Simulation summary

| crystal | symmetry | system | functional | remark | calculated VBM–CBM gap [eV] | observed |
|---|---|---|---|---|---|---|
| ordered Na0.5Li0.5Ta0.5Nb0.5O3 | R3 | -0.8% biaxial strain in the (0001) plane | HSE06@PBE | - | 5.16 | - |
| BN | P-6m2 | -3% uniaxial strain along [11-20] | rev-vdW-DF2 | - | 4.24 | unstrained BN (P-6m2): optical gap 6.04 eV (deep-UV cryogenic micro-photoluminescence of the exciton) |
| CsCl-type RbBr | - | on the lattice of CsBr | HSE06 | - | 4.86 | unstrained RbBr (Fm-3m): band gap 7.7 eV (single crystal) |
| ordered In0.5Ga0.5P | P3m1 | +1.5% shear strain between [11-20] and [1-100] | GW (G0W0 from PBE) | - | 1.34 | unstrained In0.5Ga0.5P (alloy, F-43m): band gap 1.98 eV |
| Ba2In2O5 | I4/mmm | - | LDA | - | 0.00 | Ba2In2O5 (Ima2): optical gap 2.94 eV (at an unstated temperature, by diffuse reflectance spectroscopy, on a polycrystal) |
| NiNbO4 | P2/c | - | r2SCAN | doubtful: the gap is so narrow that the bands may be crossed or inverted | 0.13 | - |
| double perovskite Sr2ZnWO6 | P2_1/c | +1.5% biaxial strain in the (001) plane | PBE | - | 3.05 | - |
| Ag3Cu4Al5 | Cmm2 | - | PBE | - | 0.00 | - |
| ThPt2Si2 | P4/nmm | -3% biaxial strain in the (001) plane | optB86b-vdW | - | 0.00 | - |
| alpha2-Ti3Ga | - | +1.5% uniaxial strain along [11-20] | rev-vdW-DF2 | - | 0.00 | - |
| beta-Si3N4 | P6_3/m | -1.2% biaxial strain in the (0001) plane | HSE06 | - | 5.55 | unstrained Si3N4 (amorphous): band gap 5.0 eV (298 K) |
| CaGe2 | Cmmm | - | PBE+D3 | - | 0.00 | - |
| PbSi5Ge6 | Cm | - | AM05 | - | 0.00 | - |
| Zr2CuZnSi4 | P-4m2 | - | rSCAN | - | 0.00 | - |
| tetragonal SiS2 | I-42d | - | PBEsol+D3(BJ) | - | 2.29 | - |
| BiTeI | - | atomically thin sheet | HSE03 | - | 1.97 | - |
| ordered Ge0.5Sn0.5O2 | P-4m2 | - | PBE+SOC | - | 0.54 | - |
| ordered Cd0.5Zn0.5In2O4 | F-43m | +1.5% uniaxial strain along [001], other dimensions held | revPBE | - | 1.20 | - |
| Pb2HfTiO6 | P4mm | - | HSEsol | - | 2.98 | - |
| PaOBr3 | C2/m | +3.6% shear strain between [100] and [010] | LDA | - | 1.81 | - |
| CdSn3O4 | - | sheet | LDA | - | 1.54 | - |
| ScLaBiAlO6 | R3 | - | PBEsol | - | 2.63 | - |
| SrCaTiMnO6 | Pmmm | -1.5% biaxial strain in the (001) plane | PBEsol | doubtful: the gap is so narrow that the bands may be crossed or inverted | 0.10 | - |
| Ti3NbN4 | Pm-3m | - | rev-vdW-DF2 | - | 0.00 | - |